Computed values

With r2SCAN+rVV10, we obtain for Mo2ZrS4Te2 (P-3m1) a volume of 21.8 Å³ per atom. Calculations on Ir2PtAl3 (P4/mmm) with DFT-PBEsol yield a volume of 13.8 Å³ per atom. Calculations on ordered MgCd0.25Hg0.75LaIn (P-43m) with DFT-PBEsol yield a volume of 25.3 Å³ per atom. Calculations on ordered Hf0.5Ti0.5As0.5Sb0.5 (P3m1) (25% unlike-species pairs, P3m1 ordering) with DFT-PBEsol yield a volume of 20.1 Å³ per atom. Calculations on SrLa2Pd9 (R-3m) (at 12 GPa) with DFT-PBEsol yield a volume of 17.3 Å³ per atom. Calculations on Ga2Au4FeMn (P4/mmm) with DFT-r2SCAN yield a volume of 16.1 Å³ per atom. Calculations on Ni2RuW2Si4 (P3m1) with r2SCAN+rVV10 yield a volume of 14.6 Å³ per atom. Calculations on Zr2TiC2 (Immm) (biaxially strained by +3% in the (001) plane) with DFT-r2SCAN yield a volume of 15.1 Å³ per atom. Calculations on Zn5Ag (Cmmm) (uniaxial [010] strain of -0.75%) with DFT-HSE06 yield a volume of 15.3 Å³ per atom. With PET-OMAD-S+D3(BJ) (machine-learned potential), we obtain for InS (P63/mmc) a volume of 24.7 Å³ per atom. Experimentally, InS (Pnnm) has a volume of 23.29 Å³/atom (diffraction). With PET-MAD-S 1.6 (machine-learned potential), we obtain for SnGaTi4 (P-6m2) (biaxially strained by +0.5% in the (0001) plane) a volume of 17.3 Å³ per atom. Calculations on ordered NaSe0.5S0.5 (P63mc) (biaxially strained by -0.8% in the (10-10) plane) with PET-OMat-S (machine-learned potential) yield a volume of 24.1 Å³ per atom. Calculations on WV3Ta2 (R-3m) with DFT-r2SCAN yield a volume of 15.5 Å³ per atom. Calculations on Mo2C (Pbcn) (+1.5% biaxial strain in the (100) plane) with DFT-r2SCAN yield a volume of 12.6 Å³ per atom. With rVV10, we obtain for NbSn2TiSe8 (P3m1) (biaxially strained by -3% in the (0001) plane) a volume of 24.0 Å³ per atom. Calculations on LiPd8 (I4/mmm) with HSE03 yield a volume of 14.6 Å³ per atom. Calculations on Sr2GeO4 (P21/c) with rigid-ion Morse (force field) yield a volume of 15.5 Å³ per atom. Calculations on W3NbSe5Te3 (P3m1) (uniaxial [0001] strain of -3%) with r2SCAN+rVV10 yield a volume of 22.2 Å³ per atom. With PET-OMat-S (machine-learned potential), we obtain for NbRbBr3 (P63/mmc) a volume of 31.9 Å³ per atom. With DFT-PBEsol, we obtain for U4B3C5 (Pmm2) a volume of 11.3 Å³ per atom. With rev-vdW-DF2, we obtain for SnS2 (R-3m) a volume of 23.5 Å³ per atom. With DFT-PBEsol, we obtain for CsPdC2N2Br (I4/mmm) (at 2 GPa) a volume of 22.5 Å³ per atom. Calculations on ordered Ga0.2In0.8P0.4As0.6 (R3m) with DFT-r2SCAN yield a volume of 26.2 Å³ per atom. Calculations on Cu2GeTe3 (Immm) with PET-MAD-S 1.6 (machine-learned potential) yield a volume of 22.1 Å³ per atom. With DFT-PBEsol, we obtain for Mg3N2 (P-3m1) a volume of 11.5 Å³ per atom. Calculations on Al3ScZn2O8 (Cm) with MACE-MPA-0 (machine-learned potential) yield a volume of 10.6 Å³ per atom. With SevenNet-l3i5 (machine-learned potential), we obtain for NpLi3O4 (Fmmm) a volume of 10.6 Å³ per atom. With Stillinger-Weber (force field), we obtain for Hg2Cd4SeTe5 (Cm) (at 3 GPa) a volume of 30.8 Å³ per atom. With DFT-r2SCAN, we obtain for HfRu4Ge3 (Pmmm) a volume of 14.4 Å³ per atom. With DFT-PBEsol, we obtain for IrCo7 (I4/mmm) a volume of 11.1 Å³ per atom. Calculations on alpha-cristobalite SiO2 (P41212) with DFT-HSE06 yield a volume of 15.1 Å³ per atom. As measured, SiO2 (P41212) has a volume of 14.27 Å³/atom (diffraction). With DFT-HSE06, we obtain for AuCr4GeC2 (P-6m2) a volume of 11.1 Å³ per atom.